DFT (r2SCAN) gives TaVN2 in Pmm2, #25 a ρ of 11.05 g/cc, an average nearest-neighbour interatomic distance of 2.140 angstrom, an a of 2.781 angstrom, a unit-cell edge length b of 2.862 angstrom, a cell length c of 4.908 angstrom and a mean Ta-site bond distance (CN = 6) of 2.171 angstrom. DFT (PBEsol) predicts that Ce3ZrO8 in C2/c has a ρ of 6.998 g/cc, an average nearest-neighbour interatomic distance of 2.199 angstrom, an a of 10.64 angstrom, a unit-cell edge length b of 10.69 angstrom, a cell length c of 5.339 angstrom and a cell angle beta (conventional cell) of 90.35 degrees. DFT (PBEsol) gives RhCoAl2 in P4/mmm, #123 a ρ of 7.330 g/cc, an average nearest-neighbour interatomic distance of 2.492 angstrom, an a of 2.909 angstrom, a cell length c of 5.779 angstrom and a mean Co-site bond distance (CN = 8) of 2.470 angstrom. DFT (PBEsol) gives NaKGeF6 in F-43m, #216 a ρ of 3.042 g/cc, an average nearest-neighbour interatomic distance of 1.985 angstrom, an a of 8.159 angstrom and a mean K-site bond distance (CN = 12) of 2.893 angstrom. DFT (PBEsol) predicts that KHgAs in P63mc has a ρ of 5.321 g/cc, an average nearest-neighbour interatomic distance of 2.856 angstrom, an a of 4.535 angstrom, a cell length c of 11.03 angstrom and a mean Hg-site bond distance (CN = 3) of 2.632 angstrom. DFT (PBEsol) gives BiIn in P4/mmm, #123 a ρ of 9.392 g/cc, an average nearest-neighbour interatomic distance of 3.400 angstrom, an a of 3.400 angstrom, a cell length c of 4.954 angstrom and a mean Bi-site bond distance (CN = 12) of 3.434 angstrom. r2SCAN+D3(BJ) predicts that 2H-tin(IV) sulfide in P-3m1, #164 has a ρ of 4.405 g/cc, an average nearest-neighbour interatomic distance of 2.569 angstrom, an a of 3.658 angstrom, a cell length c of 5.946 angstrom and a smallest separation between any tin atom and another atom of 2.569 angstrom. In the lab, SnS2 (P-3m1) shows a density of 4.49 g/cm³ and a = 3.646, c = 5.893 Å (trigonal layered, single crystal, single-crystal XRD). DFT (PBE) predicts that hafnium disulphide (HfS2) in I4_1/amd, #141 has a ρ of 5.628 g/cc, an average nearest-neighbour interatomic distance of 2.525 angstrom, an a of 5.035 angstrom, a cell length c of 11.29 angstrom and a mean S-site bond distance (CN = 3) of 2.532 angstrom. In experiments on HfS2 (hexagonal, P-3m1), the density is 6.03 g/cm³ (theoretical density). DFT (r2SCAN) gives Zn2Cd3Sn3O8 in C2, #5 a ρ of 6.592 g/cc, an average nearest-neighbour interatomic distance of 2.046 angstrom, an a of 7.095 angstrom, a unit-cell edge length b of 8.491 angstrom, a cell length c of 7.963 angstrom and a cell angle beta (conventional cell) of 90.14 degrees. DFT (PBE) gives La2TiRuO6 in P4/mmm, #123 a ρ of 6.967 g/cc, an average nearest-neighbour interatomic distance of 2.117 angstrom, an a of 5.548 angstrom, a cell length c of 4.047 angstrom and a mean Ru-site bond distance (CN = 6) of 2.015 angstrom. DFT (PBEsol) predicts that TiP in P-6m2 has a ρ of 4.271 g/cc, an average nearest-neighbour interatomic distance of 2.500 angstrom, an a of 3.321 angstrom, a cell length c of 3.210 angstrom and a smallest separation between any titanium atom and another atom of 2.500 angstrom. In the lab, TiP (phase not stated) shows a density of 4.08 g/cm³ (hexagonal). DFT (PBEsol) gives L10 MnGa in P4/mmm (spins alternating (100) planes) a ρ of 8.006 g/cc and an average nearest-neighbour interatomic distance of 2.610 angstrom. DFT (PBEsol) gives HfZr2GeS8 in Pmm2, #25 a ρ of 4.909 g/cc, an average nearest-neighbour interatomic distance of 2.605 angstrom, an a of 4.541 angstrom, a unit-cell edge length b of 6.261 angstrom, a cell length c of 8.210 angstrom and a mean Ge-site bond distance (CN = 8) of 2.718 angstrom. DFT (PBEsol) predicts that Ta2SiGe in Pmmm has a ρ of 12.06 g/cc, an average nearest-neighbour interatomic distance of 2.603 angstrom, an a of 3.526 angstrom, a unit-cell edge length b of 3.829 angstrom, a cell length c of 4.717 angstrom and a mean Ta-site bond distance (CN = 12) of 2.862 angstrom. DFT (PBEsol) gives Mg3Sn in P63/mmc a ρ of 3.604 g/cc, an average nearest-neighbour interatomic distance of 3.129 angstrom, an a of 6.277 angstrom, a cell length c of 5.174 angstrom and a mean Sn-site bond distance (CN = 9) of 3.147 angstrom. DFT (PBE) predicts that ordered Ga0.8Al0.2P in R3m, #160 has a ρ of 3.669 g/cc, an average nearest-neighbour interatomic distance of 2.382 angstrom, an a of 3.893 angstrom, a cell length c of 47.66 angstrom and a mean Ga-site bond distance (CN = 4) of 2.384 angstrom. DFT (PBEsol) predicts that NaMgHBr2 in Pmmm, #47 has a ρ of 3.326 g/cc, an average nearest-neighbour interatomic distance of 2.468 angstrom, an a of 3.710 angstrom, a unit-cell edge length b of 3.763 angstrom, a cell length c of 7.443 angstrom and a mean Mg-site bond distance (CN = 2) of 1.855 angstrom. DFT (PBEsol) predicts that AlGaN2 in R-3m has a ρ of 5.856 g/cc, an average nearest-neighbour interatomic distance of 2.054 angstrom, an a of 2.924 angstrom, a cell length c of 14.33 angstrom and a mean Al-site bond distance (CN = 6) of 2.040 angstrom. DFT (PBE) predicts that Ag in Fm-3m (+2% uniaxial strain along [001]) has a ρ of 10.03 g/cc, an average nearest-neighbour interatomic distance of 2.906 angstrom, a shortest bond length from Ag to its first coordination sphere of 2.906 angstrom, a distance from Ag to its farthest first-shell neighbor of 2.948 angstrom and a mean transverse strain ε_trans of -0.827 %. Measurements on unstrained Ag (cubic, Fm-3m) find a density of 10.49 g/cm³. DFT (PBEsol) predicts that Fe3AlGe in Pm-3m, #221 has a ρ of 5.693 g/cc, an average nearest-neighbour interatomic distance of 2.313 angstrom, an a of 4.271 angstrom and a mean Ge-site bond distance (CN = 6) of 2.136 angstrom. DFT (r2SCAN) gives Pb2TeO5 in C2/m, #12 a ρ of 7.347 g/cc, an average nearest-neighbour interatomic distance of 2.012 angstrom, an a of 14.12 angstrom, a unit-cell edge length b of 5.845 angstrom, a cell length c of 7.377 angstrom and a cell angle beta (conventional cell) of 112.6 degrees. When Pb2TeO5 (ottoite, C2/c) is measured, the density is 8.806 g/cm³ (calculated from X-ray cell). DFT (PBE) gives scandium aluminate (ScAlO3) in R32, #155 a ρ of 3.852 g/cc, an average nearest-neighbour interatomic distance of 1.972 angstrom, an a of 5.111 angstrom, a cell length c of 13.71 angstrom and a mean Sc-site bond distance (CN = 6) of 2.127 angstrom. Experiment gives ScAlO3 (perovskite, Pnma) a density of 4.28 g/cm³. DFT (PBEsol) predicts that tetragonal perovskite BTO has a ρ of 6.072 g/cc, an average nearest-neighbour interatomic distance of 2.086 angstrom, an a of 3.962 angstrom and a cell length c of 4.062 angstrom. Measurements on it find a density of 6.06 g/cm³ (tetragonal, single crystal, 299 K) and a = 3.992, c = 4.027 Å (powder, 295 K, XRD peak positions). DFT (PBEsol) gives ordered Al0.25Ga0.75P in P-43m, #215 (+1.5% (001) biaxial strain) a ρ of 3.645 g/cc, an average nearest-neighbour interatomic distance of 2.370 angstrom, a shortest bond length from P to its first coordination sphere of 2.369 angstrom, a distance from P to its farthest first-shell neighbor of 2.373 angstrom and a strain perpendicular to the (001) plane of -1.411 %. DFT (PBE) gives RbAu3O2 in P-3m1, #164 a ρ of 7.278 g/cc, an average nearest-neighbour interatomic distance of 2.341 angstrom, an a of 6.147 angstrom, a cell length c of 4.938 angstrom and a mean Au-site bond distance (CN = 2) of 2.041 angstrom. DFT (r2SCAN) predicts that PbHg2Zn2S5 in Imm2 has a ρ of 6.123 g/cc, an average nearest-neighbour interatomic distance of 2.443 angstrom, an a of 4.031 angstrom, a unit-cell edge length b of 22.25 angstrom, a cell length c of 5.441 angstrom and a mean Pb-site bond distance (CN = 4) of 2.825 angstrom. DFT (PBE) predicts that WRuN2 in P6_3/mmc, #194 has a ρ of 12.76 g/cc, an average nearest-neighbour interatomic distance of 2.153 angstrom, an a of 2.889 angstrom, a cell length c of 11.26 angstrom and a mean Ru-site bond distance (CN = 6) of 2.247 angstrom. PBE+D3(BJ) predicts that ZnSiSb2 in R3m has a ρ of 5.101 g/cc, an average nearest-neighbour interatomic distance of 2.579 angstrom, an a of 4.279 angstrom, a cell length c of 20.75 angstrom and a mean Zn-site bond distance (CN = 3) of 2.549 angstrom. DFT (PBEsol) predicts that CdHg3Se2Te2 in Pm, #6 has a ρ of 7.402 g/cc, an average nearest-neighbour interatomic distance of 2.696 angstrom, an a of 7.738 angstrom, a unit-cell edge length b of 4.477 angstrom, a cell length c of 7.741 angstrom and a cell angle beta (conventional cell) of 109.4 degrees. PBE+D3(BJ) predicts that AlB3Sb4 in P-6m2, #187 has a ρ of 5.136 g/cc, an average nearest-neighbour interatomic distance of 2.362 angstrom, an a of 4.010 angstrom, a cell length c of 12.69 angstrom and a mean Sb-site bond distance (CN = 3) of 2.362 angstrom. PBE+D3(BJ) predicts that AlB5As6 in Amm2, #38 has a ρ of 3.902 g/cc, an average nearest-neighbour interatomic distance of 1.984 angstrom, an a of 7.105 angstrom, a unit-cell edge length b of 3.461 angstrom, a cell length c of 18.36 angstrom and a d_avg (As site to first-shell neighbours) of 1.981 angstrom. PBE+D3(BJ) predicts that Sb2Se3 in C2/m has a ρ of 6.110 g/cc, an average nearest-neighbour interatomic distance of 2.667 angstrom, an a of 14.39 angstrom, a unit-cell edge length b of 3.962 angstrom, a cell length c of 9.190 angstrom and a cell angle beta (conventional cell) of 94.77 degrees. In the lab, Sb2Se3 (Pnma) shows a density of 5.81 g/cm³ (300 K).